First-principles data

According to HSE06, Cu16Hg7RuSi8Te24S8 [Cm] has a calculated energy gap of 0.72 eV.

According to r²SCAN+U, Ga4O9V2 [P-3c1] has a crystal density of 5.89 g/cm³ and an energy relative to competing phases of 41 meV atom⁻¹.

According to r²SCAN+rVV10, Ba8Bi5Te [I-4] has a cell volume per atom of 42.2 Å³ per atom.

At the r2SCAN level, Au2Th [P6/mmm] shows a cell volume per atom of 22.7 Å³ per atom. In experiments on it, the volume is 22.06 Å³/atom (diffraction).

At the r²SCAN+U level, the (130) Cu3O6V surface [Cmc2_1] (remark: may be polar) shows an E_surf of 0.87 J/m2.

According to PBEsol, VCr2AlB4 [Pmmm] has a shear elastic modulus of 210 GPa and a Young modulus of 496 GPa.

At the r2SCAN level, Co14Pd [P4_2/mnm] shows a formation energy from the elements of 0.11 eV per atom.

According to r²SCAN+DMFT at 600 K with a fixed double counting, paramagnetic, Fe2Ge3Mn3 [P6_3/mcm] (double counting: fixed, kelvin: 600) has a paramagnetic DMFT band gap of 0.0 eV, a maximum persistent local magnetic moment along one axis in the paramagnetic state (DMFT) of 2.96 μB and a largest instantaneous local magnetic moment along one axis from DMFT of 3.27 μB.

According to r2SCAN, the (101) dihafnium silicide surface [I4/mcm] has an E_surf of 2.32 J/m2.

According to r²SCAN+rVV10, the (20-21) NiAs-type titanium arsenide surface has a work function Φ of 3.92 eV.

At the HSE06 level, N2Nb3 [R-3c] shows a formation energy from the elements of -1.12 eV per atom.

According to r2SCAN, Co3Si2 [P-3m1] has a transport spin polarization (negative if minority spins dominate) of 0.00 %, a minimum directional plasma frequency of 4.18 eV, a highest Drude plasma frequency along any direction of 5.02 eV, a ρ × λ of 12.0 10⁻¹⁶ Ω m², a resistivity–mean free path product along the most favorable axis of 10.8 10⁻¹⁶ Ω m² and a resistivity times electron mean free path along the axis where the product is largest of 15.3 10⁻¹⁶ Ω m².

At the r²SCAN+rVV10 level, CsMo3Te3 [P6_3/m] shows a net magnetization of 0.00 μB/atom.

According to r²SCAN+U+rVV10, Cu2FeO4 [Imma] has a calculated energy gap of 0.61 eV.

At the r²SCAN, against HSE06's band edges level, Se at an interstitial site in boron carbide [Cm] shows a donor level below the CBM of 2.38 eV, an acceptor charge transition level referenced to the VBM of 2.65 eV and a deepest defect level measured from the nearest band edge of 1.42 eV.

At the HSE06 level, kesterite-type Ag2GeS4Zn shows a calculated smallest valence-to-conduction band separation at the same k-point of 2.16 eV. Experimentally, Ag2GeS4Zn (tetragonal, I-42m) has a band gap of 2.5 eV.